First-principles data

r²SCAN predicts that IrGe (space group P63mc, #186) has a formation enthalpy of -0.3 eV atom⁻¹. Measurements on IrGe (Pnma) find a formation enthalpy of -66.2 kJ/mol (by direct synthesis calorimetry). r²SCAN predicts that CrLiS2 (space group R-3m, #166) has a formation enthalpy of -1.3 eV atom⁻¹. r2SCAN+rVV10 gives InBaTl3Te3 (space group Fmm2, #42) a formation enthalpy of -0.7 eV atom⁻¹. r²SCAN gives Np3Si4 (space group Cmmm, #65) a formation enthalpy of -0.5 eV atom⁻¹. GGA-PBE gives ZnCuNaTe2 (space group P3m1, #156) a formation enthalpy of -0.5 eV atom⁻¹. r2SCANh predicts that Ba3Fe2RhO9 (space group P63mc) has a formation enthalpy of -2.1 eV atom⁻¹. HSE06+D3 predicts that PdCl2 (space group P2/m) has a formation enthalpy of -0.6 eV atom⁻¹. Experimentally, PdCl2 (phase not stated) has a formation enthalpy of -171.5 kJ/mol (298 K). GGA-PBE predicts that ScYAs (space group I4/mmm, #139) has a formation enthalpy of -1.0 eV atom⁻¹. r2SCAN+U predicts that manganese(II) chromate (space group P2/c, #13) has a formation enthalpy of -1.9 eV atom⁻¹. r2SCAN+rVV10 gives HgB2S4 (space group Ama2, #40) a formation enthalpy of -0.3 eV atom⁻¹. r²SCAN predicts that TaHfYO6 (space group Pc, #7) has a formation enthalpy of -3.6 eV atom⁻¹. r2SCAN+D4 predicts that C5H3N2Cl5 (space group P1, #1) has a formation enthalpy of -0.1 eV atom⁻¹.